The (10-11) face of trigonal CoAs₂O₆ [P-31m, trigonal] (6.1 Å thin film) was studied in HISS (remark: not the ground state), where its E_vac − E_VBM equals 9.30 eV.
Within HSE06, the (100) face of orthorhombic In₄GaP₃As₂ [Imm2, orthorhombic] (4.1 Å thin film) is found to have an E_vac − E_VBM of 5.79 eV.
Within r²SCAN+D3(BJ)-ATM, the (001) surface of Y2SnTe4 [C2/m] (20.3 Å film) is found to have an E_vac − E_VBM of 5.18 eV.
Within PBEsol, the (11-20) surface of K5AuP2 [R-3m] (13.9 Å film) is found to have an E_vac − E_VBM of 2.39 eV.
Within N12-SX, the (010) face of monoclinic InAl₃P₂As₂ [Cm, monoclinic] (6.0 Å thin film) is found to have an E_vac − E_VBM of 5.74 eV.
The (110) face of orthorhombic strontium orthostannate (Sr₂SnO₄) [Cmce, orthorhombic] (5.2 Å thin film) was studied in r2SCAN, where its E_vac − E_VBM equals 4.62 eV.
The (001) surface of YInO3 [Pnma] (8.2 Å film) was studied in LDA, where its E_vac − E_VBM equals 6.33 eV.
The (11-20) face of trigonal InCdTiCl₆ [P312, trigonal] (13.2 Å thin film) was studied in r2SCAN, where its E_vac − E_VBM equals 5.45 eV.
Within HSE06, a two-dimensional (2D) nanosheet of orthorhombic YCuMnTe₃ [Cmcm, orthorhombic] (1 ML) is found to have an E_vac − E_VBM of 4.78 eV.
Within HSE06, the (11-20) surface of SrFeO6I [P312] (10.4 Å film) (remark: not the ground state) is found to have an E_vac − E_VBM of 7.31 eV.
Within HSE06@PBE, the (11-20) face of rhombohedral germanium monosulfide (GeS) [R3m, rhombohedral] (9.4 Å thin film) is found to have an E_vac − E_VBM of 4.88 eV. Experiment gives GeS (orthorhombic (GeS-type, Pnma)) an ionisation energy of 5.7 eV (photoemission).
The (010) face of monoclinic Ca₂GaGeAs [P2₁/m, monoclinic] (8.3 Å thin film) was studied in r2SCAN, where its E_vac − E_VBM equals 3.79 eV.
Within HSE06, the (100) face of tetragonal KAuTe₂ [P4/mbm, tetragonal] (16.1 Å thin film) is found to have an E_vac − E_VBM of 5.54 eV.
The (11-20) surface of SrCa2N2 [P-3m1] (9.8 Å film) was studied in r²SCAN+rVV10, where its E_vac − E_VBM equals 2.94 eV.
Within HSE06, the (010) face of monoclinic InTaO₃ [C2/m, monoclinic] (8.3 Å thin film) is found to have an E_vac − E_VBM of 4.85 eV.
The (110) face of cubic KSrRhH₆ [F-43m, cubic] (5.4 Å thin film) was studied in mBEEF, where its E_vac − E_VBM equals 5.24 eV.
Within r2SCAN, the (001) face of monoclinic potassium dichloroiodate(I) (KICl₂) [C2/c, monoclinic] (13.0 Å thin film) is found to have an E_vac − E_VBM of 6.68 eV.
A two-dimensional (2D) nanosheet of monoclinic zirconium trisulfide (ZrS₃) [P2₁/m, monoclinic] (1 ML) was studied in PBEsol, where its E_vac − E_VBM equals 5.91 eV.
A (010) film of Cd4ZnS5 (about 10 Å thick ({110} on the underlying cubic axes), with Se for the outermost S) was studied in PBEsol, where its E_vac − E_VBM equals 5.62 eV.
A two-dimensional (2D) nanosheet of InGaSTe was studied in r²SCAN+rVV10 (remark: doubtful), where its E_vac − E_VBM equals 5.20 eV.
The (010) face of orthorhombic Li₄CuNCl₂ [Immm, orthorhombic] (14.7 Å thin film) was studied in PBEsol (remark: doubtful: the smearing may have much effect on the result), where its E_vac − E_VBM equals 1.81 eV.
A two-dimensional (2D) nanosheet of Mg₂MnCl₆ was studied in HSE06, where its E_vac − E_VBM equals 7.97 eV.
Within LDA, the (100) face of tetragonal In₃Ga₂P₅ [I-4m2, tetragonal] (6.0 Å thin film) is found to have an E_vac − E_VBM of 5.35 eV.
Within PBEsol, the (010) face of orthorhombic BeHgZnTe₃ [Imm2, orthorhombic] (8.5 Å thin film) is found to have an E_vac − E_VBM of 4.94 eV.
A two-dimensional (2D) nanosheet of monoclinic germanium carbide (GeC) [P2/m, monoclinic] (1 ML) was studied in HISS, where its E_vac − E_VBM equals 5.00 eV.
The (110) face of cubic ZrNiCuAl [F-43m, cubic] (4.3 Å thin film) was studied in HSE12s, where its E_vac − E_VBM equals 3.99 eV.
The (110) face of antifluorite lithium sulphide (10.1 Å thin film) was studied in r2SCAN, where its E_vac − E_VBM equals 5.68 eV.
Within HSE06, the (010) face of monoclinic In₃GaNAs₃ [Cm, monoclinic] (6.0 Å thin film) is found to have an E_vac − E_VBM of 5.42 eV.
Within r2SCAN, the (11-20) face of rhombohedral InGa₂AlO₆ [R-3, rhombohedral] (7.8 Å thin film) is found to have an E_vac − E_VBM of 7.55 eV.
Within r2SCAN, the (0001) surface of Sr3As2 [P-3m1] (13.5 Å film) is found to have an E_vac − E_VBM of 2.89 eV.
Within r²SCAN+D3(BJ), the (11-20) face of hexagonal SrHOBr [P6₃mc, hexagonal] (4.1 Å thin film) is found to have an E_vac − E_VBM of 6.44 eV.
Within HSE06, the (110) face of monoclinic hafnium dioxide (HfO₂) [C2/m, monoclinic] (8.9 Å thin film) is found to have an E_vac − E_VBM of 8.19 eV.